Calculated properties

Within SevenNet-0 (machine-learned potential), LaPd5 (F-43m) is found to have a bulk modulus of 115 GPa.

Within DFT (r2SCAN), La4PtSeS2 (Imma) (ordered, space group Imma, 46% unlike pairs) is found to have a calculated band gap of 0.00 eV.

V7Ru (I4/mmm) (-4.5% axial strain in the [001] direction) was studied in SOGGA11, where its volume equals 13.8 Å³/atom.

MgPtO3 (P6322) was studied in DFT (PBEsol), where its static dielectric constant equals 12.3.

Within N12, cesium orthotitanate (C2/m) (remark: doubtful) is found to have a hole mass (harmonic mean over directions) of 6.321 m_e.

Within PET-MAD-S 1.6 (machine-learned potential), Al3B2As4Sb (Cm) is found to have a volume of 20.0 Å³/atom.

iron palladium (Pmma) was studied in DFT-LDA, where its orbital moment of the most magnetic element equals 0.080 μB.

Sc2IrCo (P4/mmm) (ordered, space group P4/mmm, 67% unlike pairs) was studied in PBEsol+DMFT, where its largest lasting moment of a d shell in the paramagnet equals 0.296 μB, its largest instantaneous moment of a d shell equals 1.443 μB and its mass enhancement of the quasiparticles equals 1.489.

Ca2Ni3Ga (R-3m) was studied in DFT (PBEsol), where its bulk modulus equals 94 GPa.

Within DFT (PBEsol), Mg2CrTaN4 (P2/m) is found to have a volume of 9.8 Å³/atom.

K2ZrF6 (P-62m) was studied in DFT (r2SCAN) (remark: doubtful), where its hole mass (harmonic mean over directions) equals 7.630 m_e.

Within r2SCAN+D3(BJ), C34H44 (P-1) (external pressure of 0.5 GPa) (remark: doubtful: the cell isn't fully relaxed) is found to have a mean electron effective mass of 4.03 m_e.

Within DFT (r2SCAN), BaNiS2O8 (R-3) (on the lattice of BaNiSe2O8) is found to have a net magnetic moment of 0.17 μB/atom.

Zn3S2Se (P63mc) was studied in evGW0@r2SCAN, where its calculated band gap equals 3.23 eV.

ScPt6Ag (P4/mmm) was studied in hybrid DFT (HSE06), where its density of states within about 0.2 eV of the Fermi level equals 0.749 states/eV per atom, its shear modulus (Hill average) equals 72.19 GPa, its Young's modulus (Hill average) equals 194.9 GPa, its elastic constant C11 equals 284.4 GPa, its elastic constant C12 equals 187.7 GPa and its elastic constant C13 equals 178.2 GPa.

Ga6AlN2As5 (Cm) (-2.4% axial strain in the [010] direction) was studied in hybrid DFT (HSE06), where its calculated smallest direct gap equals 0.676 eV, its energy relative to the unstrained cell equals 4.949 meV/atom and its uniaxial stress, positive in tension equals -3.497 GPa.

minium (red lead) (-1.2% axial strain in the [110] direction) was studied in hybrid DFT (HSE06), where its calculated smallest direct gap equals 2.128 eV.

Within MACE-MPA-0 (machine-learned potential), Ru2Co4PtGeSi4 (I4mm) is found to have a formation energy of -0.40 eV/atom.

Within DFT-LDA, C14H4S12 (P-1) (under biaxial strain of -1% in the (001) plane) is found to have a calculated smallest direct gap of 0.927 eV.

Within DFT (r2SCAN), ZnTe (I4/m) is found to have a volume of 34.0 Å³/atom. Experimentally, ZnTe (F-43m) has a volume of 28.08 Å³/atom (diffraction).

Within DFT (PBEsol), Mg3Y3ZnSi2 (P-62m) is found to have a density of states within about 0.2 eV of the Fermi level of 0.500 states/eV per atom, a shear modulus (Hill average) of 54.46 GPa, a Young's modulus (Hill average) of 130.6 GPa, an elastic constant C11 of 132.7 GPa, an elastic constant C12 of 29.47 GPa and an elastic constant C13 of 51.71 GPa.

ZrTiPd2Si2 (R3m) was studied in SevenNet-0+D3(BJ) (machine-learned potential), where its bulk modulus equals 153 GPa.

LaF3 (P63/mmc) was studied in TASK, where its calculated smallest direct gap equals 7.708 eV. As measured, LaF3 (P-3c1) has a band gap of 10.0 eV (approximate).

Within mBEEF, TiTaAl (P63/mmc) is found to have a volume of 16.2 Å³/atom.